Q: What does PBEsol give for polar orthorhombic (Pca21) ZrO2 with Gd on 6.25% of the cation sites and Nb on 6.25% of the cation sites (stress-free, one quasi-random Zr28Gd2Nb2O64 cell) (remark: not checked against measurements)?
A: The lattice parameter a is 5.266 Å, the b lattice parameter is 5.065 Å and the lattice parameter c is 5.085 Å.

Measurements on LiRhAl2 (Fm-3m) find a = 5.977 Å (diffraction).
Task: estimate the PBEsol result for LiRhAl2 in Fm-3m.
Answer: lattice parameter a 5.981 Å

Task: estimate the LDA result for perovskite BiAlO3 (stress-free, space group R3c, pseudocubic axes a ≤ b ≤ c) (remark: this method missed its lab check).
Answer: lattice parameter a 3.770 Å, b-axis lattice constant 3.770 Å, c 3.770 Å and volume per formula unit 53.59 Å³

Q: What does LDA give for TiO₂ in the rutile structure ((110) film strained 25% of the way to the lattice of IrO2, space group P42/mnm, the ideal rutile cell's axes a ≤ b) (remark: not checked against measurements)?
A: The lattice parameter a is 4.523 Å, the b-axis lattice constant is 4.523 Å, the c is 2.974 Å and the volume per formula unit is 30.42 Å³.

Q: What does LDA give for rock salt Al0.67Sc0.33N with compensating vacancies on 2.08% of the cation sites and compensating vacancies on 2.08% of the N sites (stress-free, one quasi-random Al31Sc16N47 cell)?
A: The lattice parameter a is 4.187 Å.

Q: What does LDA give for Mg-Zr co-doped wurtzite AlN with 12.5% Mg and 12.5% Zr on the cation sites (stress-free, one quasi-random Al36Mg6Zr6N48 cell) (remark: not checked against measurements)?
A: The lattice parameter a is 3.199 Å and the lattice parameter c is 4.952 Å.

Task: estimate the PBEsol result for planar-constrained hexagonal h-AlN doped with Ge on 12.5% of cation sites and charge-balanced by 4.17% cation vacancies (stress-free, one quasi-random Al40Ge6N48 cell) (remark: not checked against measurements).
Answer: lattice parameter a 3.300 Å and lattice parameter c 4.191 Å

Task: estimate the HSE06 result for Mg-V co-doped wurtzite AlN with 33.3% Mg and 16.7% V on the cation sites (stress-free, one quasi-random Al24Mg16V8N48 cell) (remark: not checked against measurements).
Answer: lattice parameter a 3.211 Å and lattice parameter c 5.019 Å

Task: estimate the HSE06 result for Be-doped wurtzite ZnO with Be on 25% of cation sites (stress-free, one quasi-random Zn36Be12O48 cell) (remark: not checked against measurements).
Answer: lattice parameter a 3.106 Å and lattice parameter c 4.995 Å

Q: What does HSE06 give for In-doped wurtzite Al₀.₆₇Sc₀.₃₃N with In on 12.5% of cation sites (stress-free, one quasi-random Al26Sc16In6N48 cell) (remark: not checked against measurements)?
A: The lattice parameter a is 3.311 Å and the lattice parameter c is 5.100 Å.

Task: estimate the LDA result for Pca2₁ HfO₂ with 6.25% Sn on the cation sites ((111) film at -2% biaxial strain, one quasi-random Hf30Sn2O64 cell) (remark: not checked against measurements).
Answer: lattice parameter a 5.141 Å, b lattice parameter 4.939 Å and lattice parameter c 4.966 Å

Q: What does PBEsol give for Pca2_1 Hf₀.₅Zr₀.₅O₂:(Gd,Ga) with 3.12% Gd and 3.12% Ga on the cation sublattice and 1.56% charge-compensating V_O on the O sublattice (stress-free, one quasi-random Hf15Zr15GdGaO63 cell) (remark: not checked against measurements)?
A: The lattice parameter a is 5.239 Å, the b lattice parameter is 5.044 Å and the lattice parameter c is 5.072 Å.

Task: estimate the r²SCAN+rVV10 result for HfO₂ (polar orthorhombic Pca2₁) doped with Y on 12.5% of the cation sublattice and charge-balanced by vacancies on 3.12% of O sites ((001) film at 0% biaxial strain, one quasi-random Hf28Y4O62 cell) (remark: not checked against measurements).
Answer: lattice parameter a 5.244 Å, b lattice parameter 5.057 Å and lattice parameter c 5.110 Å

Task: estimate the LDA result for rutile TiO2 with 2 In for Ti and 1 O vacancy in 12 formula units (lowest arrangement found, stress-free, space group Pm, the ideal rutile cell's axes a ≤ b) (remark: not checked against measurements; the rutile cell can't hold a distortion that may lower it).
Answer: lattice parameter a 4.602 Å, b-axis lattice constant 4.602 Å, c 3.012 Å, volume per formula unit 31.87 Å³ and max(abs(α − 90°), abs(β − 90°), abs(γ − 90°)) 2.3 deg

Task: estimate the r2SCAN result for wurtzite Al₀.₆₇Sc₀.₃₃N:Ge with 12.5% cation-site substitution and 4.17% of cation sites vacant for charge compensation (stress-free, one quasi-random Al24Sc16Ge6N48 cell) (remark: not checked against measurements).
Answer: lattice parameter a 3.275 Å and lattice parameter c 5.034 Å

Q: What does LDA give for (Y, Mo) co-doped anatase TiO₂ (2 Y_Ti + 1 Mo_Ti in 8 f.u.) (lowest arrangement found, stress-free, space group P1, the ideal anatase cell's axes a ≤ b) (remark: not checked against measurements; the anatase cell is partly reconstructed)?
A: The lattice parameter a is 3.688 Å, the b-axis lattice constant is 3.780 Å, the c is 10.521 Å, the volume per formula unit is 36.04 Å³ and the max(abs(α − 90°), abs(β − 90°), abs(γ − 90°)) is 10.1 deg.

Task: estimate the LDA result for Al₀.₇₅Sc₀.₂₅N:B (8.33 cat%), layered hexagonal structure with the layers fixed flat (clamped to the wurtzite phase's (0001) plane at +2% biaxial strain, one quasi-random Al32Sc12B4N48 cell) (remark: not checked against measurements).
Answer: lattice parameter a 3.250 Å and lattice parameter c 4.380 Å

Q: What does HSE06 give for Cd-doped wurtzite ZnO with Cd on 50% of cation sites (stress-free, one quasi-random Zn24Cd24O48 cell) (remark: not checked against measurements)?
A: The lattice parameter a is 3.436 Å and the lattice parameter c is 5.454 Å.

Experiment gives LuS (Fm-3m) a = 5.35 Å (cubic).
Task: estimate the r2SCAN result for rock salt lutetium monosulfide.
Answer: lattice parameter a 5.3614 Å

Q: What does PBEsol give for zinc blende Zn0.67Mg0.33O with uncompensated vacancies on 6.25% of the O sites (stress-free, one quasi-random Zn32Mg16O45 cell) (remark: not checked against measurements)?
A: The lattice parameter a is 4.510 Å.

Task: estimate the LDA result for polar orthorhombic (Pca21) ZrO2 with N on 3.12% of the anion sites and H on 3.12% of the anion sites (stress-free, Zr32O60N2H2 cell) (remark: not checked against measurements).
Answer: lattice parameter a 5.207 Å, b lattice parameter 5.018 Å and lattice parameter c 5.046 Å

Q: What does r2SCAN give for wurtzite ZnO with Cd on 16.7% of the cation sites (stress-free, one quasi-random Zn40Cd8O48 cell) (remark: not checked against measurements)?
A: The lattice parameter a is 3.298 Å and the lattice parameter c is 5.286 Å.

In the lab, PdH (Fm-3m) shows a = 4.09 Å.
Task: estimate the PBEsol result for β-palladium hydride (remark: the lattice has imaginary phonons at 295 K in one or more functionals).
Answer: lattice parameter a 4.072 Å

Measurements on NiB (Cmcm) find a = 2.93 Å (oC8, on the paper's own axes).
Q: What does r2SCAN give for CrB-type nickel monoboride (axes a < c < b)?
A: The lattice parameter a is 2.918 Å, the b lattice parameter is 7.305 Å and the c is 2.963 Å.

Task: estimate the r2SCAN result for HfO₂ (polar orthorhombic Pca2₁) doped with Ba on 3.12% of the cation sublattice and charge-balanced by vacancies on 1.56% of O sites ((001) film at -1% biaxial strain, one quasi-random Hf31BaO63 cell) (remark: not checked against measurements).
Answer: lattice parameter a 5.216 Å, b lattice parameter 4.983 Å and lattice parameter c 5.119 Å

Task: estimate the PBEsol result for Hf₀.₅Zr₀.₅O₂ (polar orthorhombic Pca2₁) doped with Ga on 6.25% of the cation sublattice and charge-balanced by vacancies on 1.56% of O sites ((001) film at +2% biaxial strain, one quasi-random Hf15Zr15Ga2O63 cell) (remark: not checked against measurements).
Answer: lattice parameter a 5.340 Å, b lattice parameter 5.123 Å and lattice parameter c 4.996 Å

Experimentally, Nb5Se4 (I4/m) has a = 9.852 Å (298 K, powder X-ray diffraction).
Task: estimate the r2SCAN result for Nb₅Se₄ in I4/m, No. 87.
Answer: lattice parameter a 9.938 Å and c 3.454 Å

Task: estimate the PBEsol result for GaN:Gd (41.7 cat%), layered hexagonal structure with the layers fixed flat (stress-free, one quasi-random Ga28Gd20N48 cell) (remark: not checked against measurements).
Answer: lattice parameter a 3.653 Å and lattice parameter c 4.847 Å

Task: estimate the PBEsol result for GaN:Sc (33.3 cat%), layered hexagonal structure with the layers fixed flat (clamped to the wurtzite phase's (0001) plane at -3% biaxial strain, one quasi-random Ga32Sc16N48 cell) (remark: not checked against measurements).
Answer: lattice parameter a 3.200 Å and lattice parameter c 5.651 Å

Q: What does r²SCAN+rVV10 give for B1-phase AlN with Zr occupying 12.5% of the cation sites and 4.17% of the cation sites vacant for charge compensation (stress-free, one quasi-random Al40Zr6N48 cell) (remark: not checked against measurements)?
A: The lattice parameter a is 4.136 Å.

Q: What does LDA give for the layered hexagonal polymorph of Al₀.₇₅Sc₀.₂₅N (kept unbuckled) with zinc on 6.25% of the metal sites and 2.08% of the nitrogen sites vacant for charge balance (stress-free, one quasi-random Al33Sc12Zn3N47 cell) (remark: not checked against measurements)?
A: The lattice parameter a is 3.397 Å and the lattice parameter c is 4.195 Å.

Task: estimate the PBEsol result for Pca2_1 ZrO₂:(La,Ge) with 12.5% La and 6.25% Ge on the cation sublattice and 3.12% charge-compensating V_O on the O sublattice (stress-free, one quasi-random Zr26La4Ge2O62 cell) (remark: not checked against measurements; the polar phase is strongly distorted; a more distorted form of the stress-free polar phase is lower).
Answer: lattice parameter a 5.300 Å, b lattice parameter 5.133 Å and lattice parameter c 5.149 Å